Computed values

formula & space group & system & method & remark & result & experiment \\
\hline
In$_3$B$_3$N$_4$Sb$_2$ & Amm2 & - & r2SCAN+D3(BJ) & - & density of states within about 0.4 eV of the Fermi level 0.147 states/eV per atom & - \\
Cd4HfGeO8 & C2/m & - & DFT-PBEsol & - & calculated smallest direct gap 0.862 eV & - \\
HgMn$_2$Zn$_2$STe$_4$ & P1 & - & DFT-r2SCAN & - & density 5.644 g/cm³; mean distance to the nearest neighbour 2.552 Å; lattice constant a 7.514 Å; lattice constant b 7.531 Å; lattice constant c 11.48 Å; mean distance from the Mn site to its 4 nearest neighbours 2.658 Å & - \\
InSiTe$_3$ & P$\bar{3}$1m & under +1.5% shear between [11$\bar{2}$0] and [1$\bar{1}$00] & r2SCAN+D3(BJ) & - & onset of strong absorption (10 per μm) 1.591 eV; reflectance at 589 nm 37.46 %; refractive index at 589 nm 3.936; extinction coefficient at 589 nm 0.900; refractive index at 193 nm 1.359; extinction coefficient at 193 nm 2.605 & - \\
C$_{18}$H$_8$N$_4$O$_2$ & C2/m & under 1 GPa & HISS & - & calculated smallest direct gap 3.027 eV & - \\
Zn4SiGe3O12 & Cm & +3% biaxial strain in the (010) plane, other dimensions held & GW (G0W0 from PBEsol) & - & calculated band gap 5.2 eV & - \\
Zr$_2$PtNiSi$_4$ & Pm & +3% biaxial strain parallel to (100), zero out-of-plane strain & TPSS & - & calculated band gap 0.0 eV & - \\
LaZn2GeC & Cmcm & - & DFT-PBEsol & - & reflectance at 589 nm 48.51 %; refractive index at 589 nm 3.178; extinction coefficient at 589 nm 2.690; refractive index at 193 nm 1.202; extinction coefficient at 193 nm 2.031 & - \\
hexagonal La2O3 & P-3m1 & +1% uniaxial strain along [11-20] & DFT-PBEsol & - & calculated smallest direct gap 3.872 eV & La2O3 (C-form, Ia-3): optical gap = 5.6 eV (film, onset of strong absorption, UV absorption edge) \\
S & Cmcm & at 3 GPa & HSE06+D3 & - & volume 21 Å³ per atom & S (Fddd) at ambient pressure: volume = 25.32 Å³/atom (diffraction) \\
V7Cr & I4/mmm & - & HSE12s & - & calculated band gap 0.0 eV & - \\
Na$_2$PdSe$_2$ & Cmc2$_1$ & - & rev-vdW-DF2 & doubtful: it includes the strain energy of another functional's geometry & energy of formation -0.8 eV per atom & - \\
Fe$_2$Co$_2$Pd$_5$Au$_3$ & Cm & - & DFT-r2SCAN & - & calculated band gap 0.0 eV & - \\
Sc$_2$MnPt$_9$ & P4/mmm & - & PBEsol+DMFT & - & largest lasting moment of a d shell in the paramagnet 3.998 μB; largest instantaneous moment of a d shell 4.093 μB & - \\
Tl$_2$PBi & I$\bar{4}$2d & - & PET-OMAD-S (machine-learned potential) & without LO-TO splitting & top optical phonon 266 cm⁻¹ & - \\
Nb$_2$Sn$_2$S$_7$Se & P3m1 & - & DFT (LDA) & - & density of states within about 0.4 eV of the Fermi level 0.501 states/eV per atom & - \\
Mn$_2$NiAl$_3$ & P4/mmm & - & rev-vdW-DF2+SOC & - & density of states within about 0.2 eV of the Fermi level 0.539 states/eV per atom; largest spin moment on one atom 2.329 μB; largest orbital moment on one atom, in size 0.026 μB & - \\
AgCu$_3$Au$_3$ & I4mm & - & DFT-r2SCAN & - & volume 15 Å³ per atom & - \\
CaLaScCu$_6$ & P6/mmm & - & DFT-PBEsol & - & density 6.300 g/cm³; mean distance to the nearest neighbour 2.590 Å; lattice constant a 7.314 Å; lattice constant c 6.887 Å; mean distance from the Sc site to its 12 nearest neighbours 2.948 Å & - \\
RuAg$_7$ & I4/mmm & - & HISS & - & net moment 0.0 μB per atom & - \\
Ge5C7 & Cm & - & DFT-r2SCAN & - & lattice constant a 10.44 Å; lattice constant b 3.001 Å; lattice constant c 9.319 Å; density 5.540 g/cm³; mean distance to the nearest neighbour 1.777 Å; β of the conventional cell 113.3 ° & - \\
C$_{14}$H$_{10}$N$_2$ & P2$_1$/c & under 2 GPa & r2SCAN+D3(BJ) & - & volume 8 Å³ per atom & C14H10N2 (P21/c) at ambient pressure: volume = 9.51 Å³/atom (296 K, diffraction) \\
C2H6O2S & Cmcm & - & HSE06+BSE & - & binding energy of the lowest direct exciton 2.169 eV; energy of the lowest bright exciton 6.525 eV; refractive index at 589 nm with excitons 1.627 & - \\
B19 VPt & Pmma & - & DFT-r2SCAN & - & volume 14 Å³ per atom & VPt (P4/mmm): volume = 14.08 Å³/atom (diffraction) \\
Sr2Cu3O5 & Cmmm & - & DFT-HSE06 & - & density of states within about 0.2 eV of the Fermi level 0.251 states/eV per atom & - \\
AlVNb$_2$O$_8$ & Cm & spin-restricted & DFT-r2SCAN & - & lattice constant b 3.817 Å; lattice constant c 6.546 Å; density 4.489 g/cm³; mean distance to the nearest neighbour 1.875 Å & - \\
NdCuIn$_3$ & I4mm & - & DFT-PBEsol & - & energy of formation -0.3 eV per atom & - \\
La2Ni4GaAl3 & P-4m2 & - & AM05 & - & volume 17 Å³ per atom & - \\
VNi$_2$Ga & P4/mmm & - & DFT-PBEsol & - & elastic Debye temperature 439.7 K & - \\
Co$_3$Ni$_2$ & P4/mmm & +2.25% (110) biaxial strain & vdW-DF-cx & - & density of states within about 0.2 eV of the Fermi level 1.130 states/eV per atom; spin polarisation near the Fermi level -73.08 %; largest spin moment on one atom 1.683 μB & - \\
Ba$_2$Sb$_3$AsP$_2$ & P1 & - & DFT-r2SCAN & - & volume 31 Å³ per atom & - \\
arsenic trisulfide & P$\bar{1}$ & - & rev-vdW-DF2 & - & volume 24 Å³ per atom & volume = 24.42 Å³/atom (diffraction) \\